DFT results

We ran AM05 on TiNiGe2 in P4/nmm (remark: doubtful: it includes the strain energy of another functional's geometry) and found that its formation energy is -0.51 eV per atom.

We ran WC on ordered Hf0.5Zr0.5Si0.5Ge0.5O4 in I-4m2, #119 (remark: doubtful: it includes the strain energy of another functional's geometry) and found that its formation energy is -2.93 eV per atom.

We ran SCAN+rVV10 on Ge2 N4 Zr1 in Cc, #9 (remark: doubtful: it includes the strain energy of another functional's geometry) and found that its formation energy is -0.68 eV per atom.

When Cs1 Rb1 Te3 in Cmc2_1, #36 is calculated with MS2, the formation energy is -0.82 eV per atom.

We ran SCAN on Al1 Au1 Li1 Sc1 in F-43m, #216 (remark: doubtful: it includes the strain energy of another functional's geometry) and found that its formation energy is -0.87 eV per atom.

We ran MACE-MPA-0 (machine-learned potential) on Au2Cu in I4/mmm and found that its formation energy is -0.04 eV per atom.

We ran DFT (PBEsol) on Ni1 Pd1 Sb2 Sr1 in P4/nmm, #129 and found that its formation energy is -0.66 eV per atom.

We ran r2SCAN meta-GGA on Mo4 Pd4 Ti3 V1 in I4mm, #107 and found that its formation energy is -0.37 eV per atom.

When Ba2 O8 Sn3 in C2/m, #12 is calculated with r2SCAN meta-GGA, the formation energy is -2.28 eV per atom.

When Pb8Se3Te2S3 in P2/m is calculated with LAK, the formation energy is -0.64 eV per atom.

When ZnAlPS in R3m is calculated with r²SCAN+D3(BJ)-ATM, the formation energy is -0.89 eV per atom.

We ran rSCAN on Mg1 Sn5 Te6 in C2/m, #12 (remark: doubtful: it includes the strain energy of another functional's geometry) and found that its formation energy is -0.37 eV per atom.

When Al3 Au4 in I4/mmm, #139 is calculated with SevenNet-0 (machine-learned potential), the formation energy is -0.34 eV per atom.

We ran WC on Bi2 Cs3 Cu1 Rb2 in R-3m, #166 (remark: doubtful: it includes the strain energy of another functional's geometry) and found that its formation energy is -0.31 eV per atom.

We ran MS2 on BaSr2TiAl2O9 in P-3m1 (remark: doubtful: it includes the strain energy of another functional's geometry) and found that its formation energy is -2.97 eV per atom.

When Zr8NbMoGa6 in I-42m is calculated with vdW-DF3-opt2 (remark: doubtful: it includes the strain energy of another functional's geometry), the formation energy is -0.51 eV per atom.

When La1 Lu1 O2 in R-3m, #166 is calculated with WC (remark: doubtful: it includes the strain energy of another functional's geometry), the formation energy is -3.07 eV per atom.

We ran optB88-vdW on Au3 In3 Ni4 in P2/m, #10 (remark: doubtful: it includes the strain energy of another functional's geometry) and found that its formation energy is -0.07 eV per atom.

When Pb3 S1 Se2 in C2/c, #15 is calculated with HSE06 hybrid DFT (remark: doubtful: it includes the strain energy of another functional's geometry), the formation energy is -0.59 eV per atom.

When Al1 In2 N6 Sc3 in Amm2, #38 is calculated with HSE06 hybrid DFT, the formation energy is -1.07 eV per atom.

We ran HSE06 hybrid DFT on N5 Ta1 Y4 in I4, #79 (remark: doubtful: it includes the strain energy of another functional's geometry) and found that its formation energy is -1.66 eV per atom.

We ran AM05 on Au8 Sc1 Ta1 in P4/m, #83 (remark: doubtful: it includes the strain energy of another functional's geometry) and found that its formation energy is -0.33 eV per atom.

When C2 Hf7 N5 in I4/mmm, #139 is calculated with DFT-LDA (remark: doubtful: it includes the strain energy of another functional's geometry), the formation energy is -2.06 eV per atom.

When Ni3 Pt1 Si4 in P2_1/m, #11 is calculated with PET-OMat-S (machine-learned potential), the formation energy is -0.51 eV per atom.

When ordered Zr2N2Te0.25Se0.75 in Imm2, #44 is calculated with DFT (PBEsol), the formation energy is -1.71 eV per atom.

When BaTiO3 (BTO) in C2/c, #15 is calculated with HSE06 hybrid DFT, the formation energy is -3.18 eV per atom. As measured, BaTiO3 (P4mm) has a formation enthalpy of -1659.8 kJ/mol (298 K).

When Ca1 Ni4 Sn6 in I-42m, #121 is calculated with r²SCAN+rVV10, the formation energy is -0.26 eV per atom.

We ran GAM on CuAgHgSnS2Se2 in P1 and found that its formation energy is -0.16 eV per atom.

When Ta2NbW9 in Immm is calculated with r²SCAN+SOC, the formation energy is -0.08 eV per atom.

We ran DFT-LDA on Pt1 Ru5 in P-6m2, #187 (remark: doubtful: it includes the strain energy of another functional's geometry) and found that its formation energy is 0.02 eV per atom.

When a two-dimensional (2D) nanosheet of Cu1 S1 Tl1 in P4/nmm, #129 (thickness 1 layer) is calculated with r²SCAN+SOC (remark: doubtful: it includes the strain energy of another functional's geometry), the formation energy is -0.28 eV per atom.

We ran SG4 on RuSe2 in C2/m (remark: doubtful: it includes the strain energy of another functional's geometry) and found that its formation energy is -0.35 eV per atom. Measurements on RuSe2 (Pa-3) find a formation enthalpy of -160 kJ/mol, or -0.56 eV per atom (at 298 K, from decomposition pressures).